Computed values

Formula & Symmetry & System & Functional & Remark & Result & expt. \\
\hline
Rh1 Ti2 & I4/mmm & lutetium on the rhodium site (Lu$_{Rh}$), 1 in 9 & DFT (PBEsol) & - & electronic density of states near the Fermi level (within about 0.4 eV) 0.899 states/eV per atom & - \\
La1 Mn1 O6 Sb1 & P312 & - & DFT (PBEsol) & - & bulk modulus 148 GPa & - \\
Au4 Ge1 Sr5(101) surface & P4/mmm & 11.0 Å film & r2SCAN meta-GGA & - & average nearest-neighbour interatomic distance 3.132 angstrom; film thickness measured between the outermost atomic centers 10.36 angstrom; separation of the closest pair of atoms 3.027 angstrom & - \\
hexagonal CdTe & - & - & HSE03 & - & theoretical largest spacing between adjacent energy levels near the Fermi level 1.396 eV; theoretical energy separation between the highest filled and lowest empty states 1.396 eV & CdTe (P63mc): band gap 1.47 eV (film, UV-Vis absorption) \\
Ti3 W5 & C2/m & neutral tungsten vacancy (V$_{W}$) (next to 2 Ti and 12 W), 24-atom cell & r2SCAN meta-GGA & - & average nearest-neighbor outward relaxation at the defect site -0.018 angstrom; maximum displacement of a host atom from its unrelaxed position 0.062 angstrom & - \\
Al6 Cu1 Ni1 Pt2(11$\bar{2}$0) surface & P3m1 & 6.2 Å film & r2SCAN meta-GGA & - & average nearest-neighbour interatomic distance 2.465 angstrom; film thickness measured between the outermost atomic centers 4.369 angstrom; separation of the closest pair of atoms 2.375 angstrom & - \\
Al3 As2 Ga1 Sb2 & Pm & - & r2SCAN meta-GGA & - & lattice parameter a 5.896 angstrom; b-axis lattice constant 4.187 angstrom; lattice constant c 8.392 angstrom; crystal density 4.360 g/cm³; average nearest-neighbour interatomic distance 2.508 angstrom; ∠(a, c) of the conventional cell 90.05 degrees & - \\
Ag2 Pd1 Y3(11$\bar{2}$0) surface & P$\bar{3}$m1 & 7.5 Å film & MACE-MPA-0 (machine-learned potential) & - & surface formation energy 0.86 J/m2 & - \\
Gd2 O4 Sr1 & Fd$\bar{3}$m & neutral oxygen vacancy (V$_{O}$), 28-atom cell & HISS & - & theoretical largest spacing between adjacent energy levels near the Fermi level 3.704 eV; theoretical energy separation between the highest filled and lowest empty states 1.530 eV; net μ$_{spin}$ per cell 56 μ_B; maximum spin magnetic moment on a single atom 6.931 μ_B & - \\
Y2Cu2O5 & Pnma & - & HSE06 hybrid DFT & - & theoretical largest spacing between adjacent energy levels near the Fermi level 2.848 eV; theoretical energy separation between the highest filled and lowest empty states 0.375 eV & - \\
Sb2OS2 & Cmc21 & (100) surface, 5.8 Å film & rVV10 & doubtful: the cells may differ in a second way, such as a distortion that only some of them made, so their differences needn't come from the stated change & ionization energy 5.23 eV & - \\
MgS2O7 & P-1 & - & HSE06 hybrid DFT & - & theoretical largest spacing between adjacent energy levels near the Fermi level 7.939 eV; theoretical energy separation between the highest filled and lowest empty states 7.939 eV & - \\
Ca1 Co1 F4(001) surface & I4$_{1}$/a & 8.2 Å film & HSE06 hybrid DFT & - & average nearest-neighbour interatomic distance 1.991 angstrom; film thickness measured between the outermost atomic centers 7.411 angstrom; separation of the closest pair of atoms 1.918 angstrom & - \\
Li6 S2 Se1(101) surface & I4/mmm & 15.8 Å film & MGGAC & - & ionization energy 5.62 eV & - \\
Ru5 Si4 Ti1 & P4/mmm & - & PET-MAD-S 1.6 (machine-learned potential) & - & ΔE$_{f}$ -0.71 eV per atom & - \\
Ti6C5O & C2/m & - & r2SCAN meta-GGA & - & volume 10.1 Å^3/atom & - \\
Ag1 Ba1 Sb1 Se3(010) surface & P2$_{1}$/m & 10.6 Å film & DFT (PBEsol) & - & theoretical VBM–CBM gap 0.88 eV & - \\
Cu1 Rh5 Ti4 & P4/mmm & gold on the copper site (Au$_{Cu}$), 1 in 4 & r2SCAN meta-GGA & - & substitution energy E$_{sub}$ 0.36 eV & - \\
Fe1 O6 Ru1 Sr1 & P312 & - & MGGAC & doubtful & hole effective mass (harmonic mean over directions) 5.622 m_0 & - \\
Ir3 Mo2 Pt3 & Pm & - & r2SCAN meta-GGA & - & volume 14.9 Å^3/atom & - \\
MgCuP & F-43m & - & optB88-vdW & - & hole effective mass (harmonic mean over directions) 0.226 m_0 & - \\
As6 P6 Ru4 Y1 & R$\bar{3}$ & - & r2SCAN meta-GGA & - & volume 16.7 Å^3/atom & - \\
Mo1 Ta2 W4 & R$\bar{3}$m & neutral tungsten vacancy (V$_{W}$) (next to 3 Mo, 4 Ta and 7 W), 28-atom cell & DFT (PBEsol) & - & electronic density of states near the Fermi level (within about 0.4 eV) 0.551 states/eV per atom & - \\
Y2CuGa & P4/mmm & (110) surface, 7.3 Å film & r2SCAN meta-GGA & - & surface formation energy 1.13 J/m2 & - \\